Calculated properties

[r2SCAN+rVV10] Cs3PdIn2As3 [P-62m]: magnetization M = 0.00 Bohr magnetons per atom
[r²SCAN] TiV2O7 [#5]: atomic volume = 18.6 Å3/atom
[r²SCAN] Au4In3Sn3 [#156]: magnetization M = 0.00 Bohr magnetons per atom
[HSE06] Te8Se [#5]: calculated bandgap = 0.73 eV
[r²SCAN] Ba2Ir4B [Imm2], no spin: bulk modulus = 125 GPa
[r²SCAN] Li6MgMoO6F2 [Immm]: density = 3.54 g/cm^3, energy relative to competing phases = 26 meV atom⁻¹, energy of cohesion = 4.79 eV per atom
[r²SCAN] EuRu2 [#227]: magnetization M = 1.59 Bohr magnetons per atom
[BEEF-vdW] L21 Mn2CrAl [Fm-3m]: magnetization M = 0.26 Bohr magnetons per atom
[r2SCAN+rVV10] KZnBi [#129]: atomic volume = 29.9 Å3/atom
[r²SCAN] Ni7Be6P2 [#166]: magnetization M = 0.00 Bohr magnetons per atom
[r²SCAN] Ti2S3 [#148], treated as non-magnetic: formation energy = -1.62 eV per atom
[HSE06] K2NiFeO4 [#82]: calculated bandgap = 2.85 eV
[r²SCAN] Ra2HfO4 [I4/mmm]: density = 9.33 g/cm^3, energy relative to competing phases = -14 meV atom⁻¹, energy of cohesion = 6.25 eV per atom
[r2SCAN+rVV10] RaSiI6 [C2/c]: formation energy = -0.86 eV per atom
[PBE] RbWF7 [P63mc]: calculated smallest direct gap = 4.33 eV
[r²SCAN] Rh2TiAl [#139]: formation energy = -1.08 eV per atom
[HSE06 with spin-orbit coupling] rock-salt SrS [#225]: calculated bandgap = 3.40 eV [measured: band gap 4.1 eV (298 K)]
[PBE] Ca2CdSb2 [Pnma]: magnetization M = 0.00 Bohr magnetons per atom
[PBEsol+DMFT at 600 K with a fixed double counting, paramagnetic] CoPt3 [#221], double counting: fixed, kelvin: 600: DMFT spectral gap in the paramagnetic state = 0.0 eV, maximum single-axis long-lived local moment of the paramagnetic phase from DMFT = 1.7 μB, maximum DMFT instantaneous local moment √⟨m_z²⟩ = 1.98 μB
[r²SCAN] K2FeF5 [#12]: formation energy = -2.91 eV per atom
[r²SCAN] MgMn5As4 [#8]: atomic volume = 21.2 Å3/atom
[PBE] GdPt4In [F-43m]: magnetization M = 0.00 Bohr magnetons per atom
[LDA] SrPb3 [P63/mmc]: atomic volume = 29.5 Å3/atom [measured: SrPb3 (P4/mmm): volume 30.84 Å³/atom (diffraction)]
[r2SCAN+U] LiVF3 [#31]: energy by which FM order is favored over the best competing order = -12 meV per magnetic atom